When unstrained WS2 (P63/mmc) is measured, the bulk modulus is 61 GPa. DFT-LDA predicts that WS2 (P63/mmc) (keeping the WSe2 lattice) has a bulk modulus of 24 GPa.

SevenNet-l3i5 (machine-learned potential) predicts that Ti2Rh5Co2Al5 (P4mm) has a bulk modulus of 202 GPa.

SevenNet-0 (machine-learned potential) gives Sr3HfF10 (Pmmm) a bulk modulus of 76 GPa.

PET-MAD-S 1.6 (machine-learned potential) predicts that CsTlPtCl3Br3 (R3m) has a bulk modulus of 14 GPa.

PET-OMat-S (machine-learned potential) gives YSc4N5 (I4/mmm) a bulk modulus of 182 GPa.

PET-MAD-S 1.6 (machine-learned potential) gives WMo2N3 (P63/mmc) a bulk modulus of 309 GPa.

PET-OMat-S (machine-learned potential) gives Ru4Ge3Sn (R3) a bulk modulus of 157 GPa.

In experiments on Sn (I4/mmm), the bulk modulus is 56.65 GPa (body-centered tetragonal, high-pressure phase, extrapolated to zero pressure, diamond anvil XRD). r2SCAN meta-GGA gives bct Sn (I4/mmm) a bulk modulus of 51 GPa.

DFT-LDA gives GaAlNP (P3m1) a bulk modulus of 122 GPa.

SevenNet-0 (machine-learned potential) predicts that Zr2VRu3Si3 (Amm2) has a bulk modulus of 185 GPa.

Experiment gives NiAl (Pm-3m) a bulk modulus of 166 GPa. RPBE gives B2 NiAl (Pm-3m) a bulk modulus of 146 GPa.

In experiments on Co (Fm-3m), the bulk modulus is 182 GPa (300 K). GGA-PBE gives beta-Co a bulk modulus of 204 GPa.